First-principles data

Pb<sub>2</sub>SeTe [P-1], Sb-for-Se substitution (Sb<sub>Se</sub>), substituted fraction x = 1/8 by PET-OMat-S (machine-learned potential) → substitution energy 1.58 eV
TiRhCoAl [P4mm], (110) surface, 6.4 Å film by PET-OMat-S (machine-learned potential) → surface energy 1.76 J/m²
(100)-oriented LiBeAs surface [P4/nmm], slab thickness = 11.3 Å by DFT-PBE → electron affinity 2.96 eV
WMoSTe3 [P3m1], neutral Cu interstitial, 24-atom cell, from the pure elements by DFT (LDA) (remark: doubtful: it includes the strain energy of another functional's geometry) → formation energy 0.91 eV
NiCoS<sub>2</sub> [P-3m1] by DFT-PBEsol → density of states within about 0.2 eV of the Fermi level 0.862 states/eV per atom, mean Fermi velocity 3.100 10⁵ m/s
TaWO<sub>4</sub> [Cmmm] by DFT-PBE → density of states within about 0.4 eV of the Fermi level 0.442 states/eV per atom
tetragonal SrHfO<sub>3</sub>, Y-for-Sr substitution (Y<sub>Sr</sub>), substituted fraction x = 1/6 by vdW-DF-cx (remark: doubtful: it includes the strain energy of another functional's geometry) → substitution energy 1.93 eV
In<sub>3</sub>AlS<sub>6</sub> [R3], Sn-for-In substitution (Sn<sub>In</sub>) (site 1 of 3), substituted fraction x = 1/9 by DFT-PBEsol (remark: doubtful) → net spin moment of the cell 0.249 μB, largest spin moment on one atom 0.058 μB
PbSnSSe [P3m1], As-for-Se substitution (As<sub>Se</sub>), substituted fraction x = 1/9 by DFT (LDA) → density of states within about 0.4 eV of the Fermi level 0.132 states/eV per atom
(010)-oriented TaNbO<sub>5</sub> surface [Cm], slab thickness = 9.6 Å by DFT-PBE → ionization potential 6.21 eV
3R-WS2 [R3m], sheet, 1 layer by DFT (r2SCAN) → ionization potential 5.88 eV [expt.: WS2 (R3m): ionisation energy = 5.74 eV (film, 1 layer)]
ZnHg8S3Te6 [P31m] by r2SCAN0 (remark: doubtful: it includes the strain energy of another functional's geometry) → energy of mixing from Hg3STe2 and Zn3STe2 in the P3m1 structure 12.58 meV/atom
Au by r2SCAN+rVV10 → bulk modulus 168 GPa [expt.: bulk modulus = 167 GPa (fcc, 298 K)]
(110)-oriented chalcopyrite-type ZnSnSb<sub>2</sub> surface, slab thickness = 4.4 Å by optB88-vdW → ionization potential 4.85 eV
(110)-oriented BeTe surface [F-43m], slab thickness = 9.9 Å by hybrid DFT (HSE06) → electron affinity 3.51 eV
WIr<sub>3</sub>O<sub>8</sub> [Immm], neutral N in an interstitial position (N<sub>i</sub>), 24 atoms per supercell by DFT-PBE → density of states within about 0.4 eV of the Fermi level 0.373 states/eV per atom
orthorhombic W<sub>2</sub>C by DFT-PBEsol → lattice constant a 4.720 Å, lattice constant b 6.042 Å, lattice constant c 5.190 Å, density 17.04 g/cm³, mean distance to the nearest neighbour 2.101 Å, shortest distance between two atoms 2.101 Å [expt.: a = 4.719, b = 6.017, c = 5.181 Å (single crystal, single-crystal X-ray diffraction, on the paper's own axes); W2C (hexagonal (L'3), P63/mmc): density = 17.34 g/cm³ (X-ray density)]
LiInO<sub>2</sub> [P4/nmm], Mn-for-Li substitution (Mn<sub>Li</sub>), doped with 25% manganese, biaxially strained by +1.5% in the ordered crystal's own (001) plane by PBE+D3(BJ) → lattice constant a 3.374 Å, lattice constant c 8.542 Å, mean distance from the doped site to its 4 nearest neighbours 1.972 Å, change in volume per atom 3.112 %
In<sub>3</sub>GaN<sub>4</sub> [P6<sub>3</sub>mc], neutral In-on-Ga antisite (In<sub>Ga</sub>), 32-site supercell, all Δμ = 0 relative to the elemental phases by DFT-PBE (remark: doubtful: it includes the strain energy of another functional's geometry) → formation energy 1.98 eV
CsCl-type RuAl, neutral vacancy on the Al sublattice (V<sub>Al</sub>), in the ruthenium-rich limit, using a cell of 32 atoms by DFT-PBE → formation energy 3.03 eV
(100)-oriented MgCoO<sub>2</sub> surface [Pmn2<sub>1</sub>], slab thickness = 4.9 Å by PBE0 (remark: not the ground state) → net magnetic moment 0.75 μB per atom
Ti<sub>3</sub>CN<sub>2</sub> [P-3m1] by WC → density of states within about 0.4 eV of the Fermi level 0.371 states/eV per atom
(001)-oriented TaW<sub>2</sub> surface [Fmmm], slab thickness = 13.6 Å by DFT-PBE → surface energy 3.18 J/m²
(10-10)-oriented hexagonal Laves phase CaMg<sub>2</sub> surface, slab thickness = 10.8 Å by DFT-PBEsol → density of states within about 0.2 eV of the Fermi level 0.842 states/eV per atom
3R-NbS<sub>2</sub>, ultrathin sheet, 4L by r2SCAN+rVV10 → density of states within about 0.2 eV of the Fermi level 0.904 states/eV per atom
rutile GeO<sub>2</sub> [P4<sub>2</sub>/mnm] by GLLB-SC → calculated band gap 3.33 eV [expt.: optical gap = 5.35 eV (rutile, direct-allowed transition)]
Hf<sub>2</sub>ZrSnSe<sub>8</sub>, ultrathin sheet by DFT (LDA) (remark: doubtful: it includes the strain energy of another functional's geometry) → energy of mixing from Hf3ZrSe8 and ZrSn3Se8 as such sheets 23.59 meV/atom
WMo3S6Se2 [P3m1], neutral S vacancy (site 5 of 6), 36-atom cell by PBE+D3(BJ) (remark: doubtful) → net spin moment of the cell 0.103 μB, largest spin moment on one atom 0.028 μB
Ga<sub>3</sub>P<sub>2</sub>As [Cmc2<sub>1</sub>] by DFT-PBEsol → calculated widest gap near the Fermi level 1.010 eV, calculated gap between filled and empty levels 1.010 eV
(0001)-oriented α-quartz SiO<sub>2</sub> surface [P3<sub>1</sub>21], slab thickness = 10.9 Å by DFT-PBEsol → electron affinity 4.71 eV [expt.: SiO2 (amorphous): electron affinity = 0.9 eV (300 K, approximate)]
(111)-oriented L12 PtAu<sub>3</sub> surface, slab thickness = 9.3 Å by DFT-PBE → surface energy 1.20 J/m²
Al<sub>2</sub>BN<sub>3</sub>, neutral vacancy on the Al sublattice (V<sub>Al</sub>) in a sheet, 24 atoms per supercell by DFT-PBE → electron affinity 4.82 eV